Compound	Symmetry	System	measured	Method	Remark	Volume [Å³/atom]
cubic Cd<sub>3</sub>PbSe<sub>4</sub>	Pm-3m	-	-	r2SCAN	-	24.6
monoclinic BaTiS<sub>4</sub>	C2/c	-	-	r2SCAN	-	28.0
BeCd6Te7	R3	-	-	PBEsol	-	31.8
orthorhombic PtNi<sub>4</sub>	Immm	-	-	EAM (force field)	-	11.4
orthorhombic Ti<sub>6</sub>NbAl<sub>5</sub>	Cmmm	(010) biaxial strain, ε = +2.4%	-	PET-OMAD-S (machine-learned potential)	-	16.5
orthorhombic CaMgPb<sub>2</sub>P<sub>4</sub>	Aem2	-	-	MACE-MPA-0 (machine-learned potential)	-	29.1
rhombohedral Hg<sub>2</sub>Zn<sub>5</sub>S<sub>5</sub>Se<sub>2</sub>	R3m	(0001) biaxial strain, ε = +1.6%	-	Stillinger-Weber (force field)	-	22.5
trigonal Re<sub>2</sub>Se<sub>3</sub>Te	P3m1	-	-	rev-vdW-DF2	-	21.4
triclinic C<sub>4</sub>H<sub>5</sub>BrN<sub>2</sub>O	P-1	external pressure of 1 GPa	C4H5BrN2O (P-1) at ambient pressure: volume = 11.53 Å³/atom (293 K, diffraction)	r2SCAN+D3(BJ)	-	10.1
orthorhombic Y<sub>2</sub>ScGaN<sub>4</sub>	Pmmm	-	-	PBEsol	-	12.6
monoclinic ZrNbCu<sub>2</sub>Sn<sub>4</sub>	Cm	-	-	PET-OMAD-S (machine-learned potential)	-	18.8
monoclinic C<sub>2</sub>N<sub>4</sub>O<sub>4</sub>S<sub>3</sub>	C2/c	-	volume = 15.61 Å³/atom (293 K, diffraction)	HSE06+D3	-	15.7
CuAu-type NiPt	-	(100) biaxial strain, ε = -1.2%	-	HSE06	-	13.3
rhombohedral LuOH	R-3m	-	-	MACE-MPA-0 (machine-learned potential)	-	11.4
Al6GaP4As3	R3m	-	-	r2SCAN	-	21.5
cubic Y<sub>6</sub>Ga<sub>2</sub>O	Fm-3m	-	-	LAK	-	24.8
Mg4AuCu2Al	C2/m	-	-	HSE06	doubtful	17.1
CdPbSSe	R3m	-	-	HSE06	-	31.8
tetragonal Zn<sub>7</sub>CuO<sub>8</sub>	P4/mmm	(110) biaxial strain, ε = -2%	-	PBEsol	-	9.4
Cu2Al3	I4/mmm	-	-	PBEsol	-	13.7
tetragonal Cu<sub>2</sub>Al<sub>5</sub>	I4/mmm	(100) biaxial strain, ε = -1.5%	-	SevenNet-0 (machine-learned potential)	-	14.9
tetragonal FePdNi<sub>6</sub>	P4/mmm	-	-	PET-OMat-S (machine-learned potential)	-	11.5
rhombohedral W<sub>2</sub>S<sub>3</sub>Se	R3m	-	-	r2SCAN+D3(BJ)	-	18.6
MgCu2SiS4	Pmn21	-0.5% biaxial strain in the (001) plane	unstrained MgCu2SiS4 (Pmn21): volume = 18.83 Å³/atom (293 K, diffraction)	SevenNet-l3i5 (machine-learned potential)	-	18.9
rhombohedral RhSn	R-3m	-	RhSn (P213): volume = 16.92 Å³/atom (diffraction)	PBEsol	-	17.4
Hf4Cu3	I4/mmm	-	-	PET-OMAD-S (machine-learned potential)	-	17.1
rhombohedral InGa<sub>5</sub>B<sub>2</sub>N<sub>8</sub>	R3m	-	-	PET-OMat-S (machine-learned potential)	-	10.8
Cu2HgGeSe3Te	Cm	-	-	PET-MAD-S 1.6 (machine-learned potential)	-	24.6
tetragonal CaRu<sub>2</sub>BSi<sub>2</sub>	P4/mmm	-	-	PET-OMAD-S (machine-learned potential)	-	14.8
monoclinic BaLaFeAsO<sub>6</sub>	Cm	-	-	r2SCAN	-	12.3
orthorhombic Th<sub>4</sub>N<sub>2</sub>Bi<sub>2</sub>SO	C222	(100) biaxial strain, ε = +0.5%	-	r2SCAN	-	23.7
CaCuZn2Se4	I-42m	-1.2% uniaxial strain along [110]	-	PBEsol	-	24.3